Simulation summary

Within PBE, cubic Cs2MnI6 [#225] is found to have a volume of 44.6 Å³ per atom.

ScTiCo2H6 [Amm2] was studied in r²SCAN, where its volume equals 7.4 Å³ per atom.

Within HSE06, orthorhombic Hf2TiO6 [#29] is found to have a volume of 10.9 Å³ per atom.

Within r2SCAN+rVV10, orthorhombic K2Pt3Se4 [#69] is found to have a volume of 25.3 Å³ per atom.

(C3H6O)(Br2) [C2/c] was studied in r2SCAN+D4, where its volume equals 13.3 Å³ per atom. Experimentally, (C3H6O)(Br2) (C2/c) has a volume of 14.02 Å³/atom (200 K, diffraction).

rhombohedral Li2CoMn3O8 [#160] was studied in r²SCAN, where its largest atomic moment equals 2.49 μB, its magnetisation equals 0.52 T and its lead of parallel spins over the best other order equals -57 meV per magnetic atom.

B1 RbCl was studied in r²SCAN, where its bulk modulus equals 17 GPa. In the lab, it shows a bulk modulus of 16 GPa (polycrystal, 298 K).

Within r2SCANh, LiAlS2 [I-42d] is found to have a volume of 19.8 Å³ per atom.

Within r2SCAN+rVV10, orthorhombic Fe3Te [#71] is found to have a formation energy of 0.01 eV per atom.

Within r2SCAN+D4, monoclinic ZrCl3 [#11] is found to have a density of 3.30 g/cm³ and an energy above competing phases of 40 meV/atom. Measurements on ZrCl3 (phase not stated) find a density of 3 g/cm³ (291 K).

Within r²SCAN, trigonal MnBr3 [#162] is found to have a formation energy of -0.90 eV per atom.

Within HSE06, Bi3O4Br [P4/mmm] is found to have a calculated band gap of 1.96 eV.

Within r2SCAN+rVV10, orthorhombic SnO·2H2O [#36] is found to have a density of 3.25 g/cm³, an energy above competing phases of 90 meV/atom and a cohesive energy of 3.75 eV/atom.

tetragonal SrMn2Si2 [#139] was studied in r²SCAN, where its density equals 4.43 g/cm³, its energy above competing phases equals -30 meV/atom, its cohesive energy equals 3.98 eV/atom and its states at Fermi level equals 0.23 per eV per atom.

triclinic KGaGe2S6 [#1] was studied in HSE06, where its calculated band gap equals 3.71 eV.

Within r²SCAN, orthorhombic VCo3B6 [#38] is found to have a density of 6.40 g/cm³, an energy above competing phases of 107 meV/atom, a cohesive energy of 5.91 eV/atom and a states at Fermi level of 0.40 per eV per atom.

triclinic K3RuO4 [#2] was studied in r²SCAN, where its density equals 3.46 g/cm³ and its cohesive energy equals 4.01 eV/atom.

orthorhombic Cs2HfTe3 [#63] was studied in PBE, where its calculated band gap equals 1.00 eV.

Within PBE, hexagonal Er3Pd2Al3Ge [#189] is found to have a formation energy of -0.75 eV per atom.

Within r²SCAN, rhombohedral Ti7B10C2 [#166] is found to have a formation energy of -1.08 eV per atom.

Within r²SCAN, double perovskite Sr2ScNbO6 [#14] is found to have a density of 5.19 g/cm³, an energy above competing phases of -64 meV/atom and a cohesive energy of 6.53 eV/atom.

trigonal Zr2CCl2 [#164] was studied in r2SCAN+rVV10, where its volume equals 18.3 Å³ per atom.

Within r²SCAN, triclinic Li3Ga2H8(BH4) [#1] is found to have a density of 1.61 g/cm³, an energy above competing phases of 21 meV/atom and a cohesive energy of 2.69 eV/atom.

Ta3Ru2IrB3 [Pmma] was studied in PBE, where its volume equals 12.4 Å³ per atom.